DFT results

compound, space group, case, theory, remark, result, lab value
zinc-blende ZnS, F-43m, -, DFT (LDA), -, volume per atom 18.7 Å³/atom, volume 19.78 Å³/atom (diffraction)
BaSr2TiWO8, R3m, -, DFT-PBEsol, -, volume per atom 15.5 Å³/atom, -
LiCd5O3F5, R3m, +1% biaxial strain in the (0001) plane, MS2, -, calculated E_g 0.99 eV, -
W3MoO12, P4mm, ε_biax = -1% in the (001) plane, DFT (LDA), doubtful: the gap is so narrow that the bands may be crossed or inverted, calculated E_g 0.02 eV, -